First-principles data

Compound	Space group	System	Theory	Remark	Result	measured
triclinic LiHFeAsO5	P-1	point defect P_O (site 4 of 5), substituted fraction x = 1/20	BEEF-vdW	not the ground state	net spin moment of the cell 19 μB; largest spin moment on one atom 4.062 μB	-
(110)-oriented tetragonal Ag2Y3La surface	P4/mmm	7.6 Å thick	r2SCAN meta-GGA	-	surface energy 0.97 J/m²	-
tetragonal ordered HgSe0.125Te0.875	P-42m	-	N12	-	shear modulus (Hill average) 14.13 GPa; Young's modulus (Hill average) 37.72 GPa; elastic constant C11 48.77 GPa; elastic constant C12 32.64 GPa; elastic constant C13 32.60 GPa	-
KAgF3	Pnma	(100) surface, 12.3 Å film	DFT-LDA	-	work function 6.63 eV	-
trigonal AgNbTaS4	P3m1	ultrathin sheet, 2 monolayers	MS-PBEl	-	density of states within about 0.2 eV of the Fermi level 0.381 states/eV per atom	-
cubic GeTe	Fm-3m	-	DFT-LDA	-	shear modulus (Hill average) 51.44 GPa; Young's modulus (Hill average) 119.7 GPa; elastic constant C11 188.3 GPa; elastic constant C12 -5.20 GPa; elastic constant C44 32.75 GPa; Poisson's ratio (Hill average) 0.164	GeTe (R3m): shear modulus 20 GPa (resonant ultrasound spectroscopy at room temperature), Young's modulus 50.9 GPa (resonant ultrasound spectroscopy at room temperature); GeTe (rhombohedral, R3m): Poisson's ratio 0.25 (ceramic, 300 K, derived from ultrasonic sound velocities)
orthorhombic Zr6Hf3N	Cmc21	-	SevenNet-0 (machine-learned potential)	-	bulk modulus 78 GPa	-
(10-11)-oriented trigonal Ni2H surface	P-3m1	9.6 Å thick	HSE06 hybrid DFT	doubtful: it includes the strain energy of another functional's geometry	surface energy -0.03 J/m²	-